Computed values

HLE17 predicts that Sn2Pb3S4Se in R3m, #160 (+1.6% (0001) biaxial strain) has a computed minimum direct energy gap of 0.887 eV.
PBEsol+D3(BJ) gives Ba2HfSe4 in I4/mmm (+1.5% biaxial strain in the (001) plane) a computed minimum direct energy gap of 0.464 eV.
DFT-r2SCAN gives GaAlMg2As2O2 in Pc, #7 an avg. NN distance (Ga) of 1.979 Å and an avg. NN distance (Al) of 1.822 Å.
r²SCAN+D3(BJ) predicts that Mo3WSe8 in P-6m2, #187 (under uniaxial strain of +1.5% in the [11-20] direction) has an atomic volume of 20.7 Å^3/atom.
DFT-PBEsol gives yttrium tantalate in I41/amd, #141 an atomic volume of 14.5 Å^3/atom. When YTaO4 (P2/c) is measured, the volume is 12.25 Å³/atom (diffraction).
r²SCAN+D3(BJ) predicts that AlInCl6 in C2, #5 (remark: without LO-TO splitting) has an ω_max(Γ) of 374 cm^-1.
DFT-PBEsol gives AuSn in P21/m a cell parameter a of 4.331 Å, a lattice parameter b of 3.669 Å, a lattice constant c of 5.571 Å, a density of 12.20 g cm⁻³, a nearest-neighbor distance averaged over all atoms of 2.799 Å and a lattice angle β of the conventional cell of 104.0 °. In experiments on AuSn (NiAs type, P63/mmc), the density is 11.6 g/cm³.
EAM (force field) gives WMo2 in P-1 (+3% biaxial strain in the (010) plane) a lowest zone-center optical phonon frequency (negative if imaginary) of 110.1 cm^-1.
DFT (LDA) gives K2PbSe2 in P-3m1 (remark: doubtful: it includes the strain energy of another functional's geometry) a formation enthalpy of -0.79 eV atom⁻¹.
N12 gives Al3InSc2N6 in P3m1, #156 (at the lattice parameters of Sc2GaAl3N6) a computed minimum direct energy gap of 1.894 eV.
HISS gives Sc3BiS2Te4 in R3m, #160 a computed minimum direct energy gap of 1.923 eV.
DFT-PBEsol predicts that Nb6InBi in Pm-3 has a D(E) averaged from about 0.4 eV below to about 0.4 eV above EF of 1.132 states/eV per atom, a highest phonon frequency at q = 0 for the cell used in the calculation of 200.1 cm^-1 and a formation energy referenced to the Pm-3n phases of Nb3In and Nb3Bi of 8.165 meV/atom.